Calculated properties

| formula | space group | case | experiment | functional | remark | result |
|---|---|---|---|---|---|---|
| Ga4As3P | Cm | - | GaP0.25As0.75 (alloy, F-43m): electron mass = 0.15 m_e (5.7e+18 carriers per cm³, 300 K, n-type, reflectivity and Faraday rotation) | r²SCAN+D3(BJ) | - | me* 0.15 m_0 |
| Hf₂Si₃C₅ | R3m, no. 160 | +1% biaxial strain in the (0001) plane | - | PBE | - | computed minimum direct band gap 0.888 eV |
| scandium aluminate | R3c, no. 161 | -1% uniaxial strain along [1-100] | unstrained ScAlO3 (Pnma): volume = 9.30 Å³/atom (293 K, diffraction) | r²SCAN | - | volume 9.7 A^3/atom |
| ordered Ge₀.₂₅Si₀.₇₅O₂ | C2/m, no. 12 | +2% biaxial strain in the (100) plane | - | HSE06@PBE | - | computed minimum direct band gap 5.510 eV |
| MnFeCo3Ni3 | R-3m | - | - | PBE | - | net magnetization 1.40 μB/atom |
| Mg₃SeTe₂ | P-3m1, no. 164 | - | - | PET-OMat-S (machine-learned potential) | - | compression modulus 50 GPa |
| NiAs-type molybdenum mononitride | P6₃/mmc, no. 194 | at 5 GPa | MoN (P63mc) at ambient pressure: volume = 10.01 Å³/atom (diffraction) | PBE | - | volume 9.9 A^3/atom |
| KLaSiS₄ | P2₁/m, no. 11 | -0.5% uniaxial strain along [100] | - | MACE-MPA-0 (machine-learned potential) | - | volume 26.8 A^3/atom |
| HfMo₂N₃ | C2/m, no. 12 | +2.4% biaxial strain in the (010) plane | - | PBEsol | - | first-shell Mo bond distance (max.) 2.268 Å; strain perpendicular to the (010) plane -1.728 % |
| Ba₂SrTi₃O₉ | Cmm2, no. 35 | -2.4% biaxial strain in the (010) plane | - | rigid-ion Morse (force field) | - | volume 12.2 A^3/atom |
| ordered Cd₀.₂₅Mg₀.₇₅S₀.₇₅Te₀.₂₅ | P3m1, no. 156 | +2% biaxial strain in the (0001) plane | - | HSE06@PBE | - | computed minimum direct band gap 1.875 eV |
| Pt₃NiGe₂Si₂ | Pm, no. 6 | -2.4% uniaxial strain along [001] | - | PBEsol | - | volume 14.7 A^3/atom |
| GeSi₂N₄ | Pm, no. 6 | +1.5% shear strain between [010] and [100] | - | PBE | - | harmonic mean of the directional hole effective masses 1.176 m_0; elastic strain energy 0.684 meV atom⁻¹; τ 1.295 GPa |
| zinc-blende indium(III) phosphide | F-43m, no. 216 | - | band gap = 1.34 eV (zinc blende, 300 K) | GW (G0W0@PBE) | - | computed minimum direct band gap 0.901 eV |
| Ba2ZnTeO6 | Fm-3m | - | - | PBEsol | - | lowest zone-center optical phonon frequency (negative if imaginary) 112.9 cm-1 |
| Fe₃Co₄PtNi₄ | Pmm2, no. 25 | - | - | EAM (force field) | - | lowest zone-center optical phonon frequency (negative if imaginary) 85.26 cm-1 |
| TaMo2ReS8 | Pmm2 | - | - | rev-vdW-DF2 | - | density of states within about 0.4 eV of the Fermi energy 0.415 states/eV per atom |
| LaSb2As3 | P-6m2 | - | - | r²SCAN+D3(BJ) | doubtful | density of states within about 0.2 eV of the Fermi energy 0.292 states/eV per atom |
| Sr2CdTeO6 | C2/m | - | - | SevenNet-0+D3(BJ) (machine-learned potential) | - | compression modulus 114 GPa |
| AsSbSTe₂ | - | isolated sheet | - | HSE06 | - | computed band-gap energy 1.30 eV |
| Ge₃Ti₅C₅Sn₃ | P3m1, no. 156 | - | - | rev-vdW-DF2 | - | density ρ 5.220 g/cm3; mean nearest-neighbor separation 2.190 Å; unit-cell parameter a 3.359 Å; lattice parameter c 28.44 Å; mean first-shell distance ⟨R⟩ for the Ti site 2.191 Å |
| zinc-blende Si₀.₅Ge₀.₅ | F-43m, no. 216 | - | - | PBEsol | doubtful | energy difference ΔE with respect to the Pmma ordered configuration 9.234 meV atom⁻¹ |
| Li₂RhPtGa₄ | R-3m, no. 166 | +1% biaxial strain in the (0001) plane | - | r²SCAN | - | computed band-gap energy 0.00 eV |
| LiNiOS | P3m1, no. 156 | - | - | r²SCAN | - | density of states within about 0.2 eV of the Fermi energy 0.529 states/eV per atom; ⟨vF⟩ 3.029 10⁵ m/s |